{"formula": "ordered HfSe1.5S0.5", "sg": "Cm", "xc": "PBE+D3(BJ)", "calculated band gap [eV]": 0.38, "expt.": "HfSe1.5S0.5 (alloy, P-3m1): band gap = 1.35 eV (300 K, optical absorption edge)"}
{"formula": "ordered InSe0.75S0.25", "sg": "P3m1", "case": "point defect V_{S}^×, 32-atom supercell", "xc": "HSE06@PBE", "calculated widest gap near the Fermi level [eV]": 0.823, "calculated gap between filled and empty levels [eV]": 0.823}
{"formula": "InS (indium(II) sulfide)", "sg": "C2/m", "case": "2D sheet, 3 layers thick", "xc": "r2SCAN+D4", "remark": "doubtful", "mean electron mass [electron masses]": 0.38}
{"formula": "TaW2Si6", "sg": "C2/m", "xc": "PET-OMat-S (machine-learned potential)", "volume [Å³ per atom]": 14.0}
{"formula": "Li8ZrO6", "sg": "R-3", "case": "point defect N_{O}, 16.7% N doping", "xc": "PBE", "net spin moment of the cell [μB]": 1, "largest spin moment on one atom [μB]": 0.876}
{"formula": "ordered GaTe0.25Se0.25S0.5", "case": "2D sheet", "xc": "HSE06@PBE", "remark": "doubtful", "electron affinity [eV]": 3.38}
{"formula": "BaCdAsF", "sg": "P4/nmm", "xc": "PBE0@PBE", "calculated band gap [eV]": 2.35}
{"formula": "La2LuScO6", "sg": "P3m1", "xc": "PBEsol", "volume [Å³ per atom]": 13.8}
{"formula": "Li4NH", "sg": "I41/a", "case": "(001) surface, 9.8 Å film", "xc": "HSE06@PBE", "ionization potential [eV]": 3.22}
{"formula": "ordered CuGa0.5Al0.5O2(11-20) surface", "sg": "P-3m1", "case": "d_slab = 5.8 Å", "xc": "PBEsol", "calculated smallest direct gap [eV]": 1.049}
{"formula": "tetragonal germanium(IV) oxide(001) surface", "case": "d_slab = 8.7 Å", "xc": "SCAN", "ionization potential [eV]": 7.45}
{"formula": "ZrPI", "sg": "P3m1", "xc": "r2SCAN+rVV10", "shear modulus (Hill average) [GPa]": 20.52, "Young's modulus (Hill average) [GPa]": 50.22, "elastic constant C11 [GPa]": 96.14, "elastic constant C12 [GPa]": 23.45, "elastic constant C13 [GPa]": 7.31}
{"formula": "ordered Zr0.75Hf0.25Se2", "sg": "Pmm2", "case": "2D sheet, 1L", "xc": "HSE06@PBE", "remark": "doubtful", "electron affinity [eV]": 4.47}
{"formula": "FeB-type TiSi", "sg": "Pnma", "case": "(001) surface, 9.9 Å film", "xc": "PBEsol", "density of states within about 0.2 eV of the Fermi level [states/eV per atom]": 0.852}
{"formula": "ordered Zr0.5Ti0.5GeO4", "sg": "Immm", "xc": "LDA", "energy of formation [eV per atom]": -2.72}
{"formula": "ordered Hf0.5Zr0.5(11-20) surface", "sg": "P-6m2", "case": "d_slab = 4.8 Å", "xc": "PBE", "surface energy [J/m²]": 1.72}